First-principles data

Q: What does r2SCAN give for RuO3 (ruthenium trioxide) in No. 221?
A: The volume is 12.8 Å³ per atom.

Q: What does r²SCAN+rVV10 give for FeSc2TaS6 in P-31m?
A: The volume is 19.4 Å³ per atom.

Task: estimate the r²SCAN+rVV10 result for PtRh2Se5 in No. 166.
Answer: volume 20.4 Å³ per atom

Q: What does r2SCAN give for Y2Cu5Bi in Amm2?
A: The volume is 18.7 Å³ per atom.

Q: What does r2SCAN give for Ti5Si2O in Cmcm?
A: The volume is 14.0 Å³ per atom.

Q: What does r2SCAN give for Y3InN4 in P3m1?
A: The volume is 14.9 Å³ per atom.

Task: estimate the r2SCAN result for LiBe4H3(BH4)6 in No. 77.
Answer: volume 10.8 Å³ per atom

Task: estimate the r2SCAN result for Mn4AlSnGe in No. 1.
Answer: volume 16.3 Å³ per atom

Task: estimate the r2SCAN result for B2 FeCo in No. 221.
Answer: volume 11.4 Å³ per atom
In the lab, FeCo (Pm-3m) shows a volume of 11.66 Å³/atom (diffraction).

Task: estimate the r2SCAN result for AcS2 in No. 14.
Answer: volume 25.6 Å³ per atom

Task: estimate the r²SCAN+U result for NiSiO4 in No. 63.
Answer: volume 9.8 Å³ per atom

Task: estimate the r2SCAN result for Cm6NiSb2 in P-6.
Answer: volume 28.4 Å³ per atom

Q: What does r²SCAN+rVV10 give for Zn3Be2O5 in No. 33?
A: The volume is 9.4 Å³ per atom.

Q: What does r²SCAN+rVV10 give for Rb2PdCr2Te2Se2 in No. 42?
A: The volume is 29.2 Å³ per atom.

Q: What does r2SCAN give for CrB (chromium monoboride) in No. 62?
A: The volume is 8.4 Å³ per atom.
In experiments on CrB (Cmcm), the volume is 8.50 Å³/atom (diffraction).

Task: estimate the r2SCAN result for BaAlSn3 in No. 12.
Answer: volume 31.2 Å³ per atom

Q: What does LAK give for Ca2Si in Fm-3m?
A: The volume is 30.5 Å³ per atom.

Task: estimate the r2SCAN result for SrInGaO4 in No. 2.
Answer: volume 14.0 Å³ per atom

Q: What does r²SCAN+U give for BaNi2HfO6 in No. 8?
A: The volume is 12.2 Å³ per atom.

Q: What does PBEsol give for Ni23B6 in Fm-3m?
A: The volume is 9.4 Å³ per atom.
Measurements on Ni23B6 (Fm-3m) find a volume of 10.74 Å³/atom (diffraction).

Q: What does r2SCAN give for La2AlCr2N5 in No. 2?
A: The volume is 13.0 Å³ per atom.

Task: estimate the r²SCAN+rVV10 result for Y2Cu2MgS5 in No. 12.
Answer: volume 18.3 Å³ per atom

Task: estimate the r2SCAN result for InF3 (indium(III) fluoride) in No. 167.
Answer: volume 14.8 Å³ per atom
Experiment gives InF3 (R-3c) a volume of 15.19 Å³/atom (diffraction).

Task: estimate the r2SCAN result for LiFeAlH6 in No. 159.
Answer: volume 7.7 Å³ per atom